Simulation summary

GGA-PBE run on L12 MgPt₃ finished: formation energy = -0.58 eV per atom; vs measured: formation enthalpy = -178 kJ/mol (at 298 K, by solution calorimetry)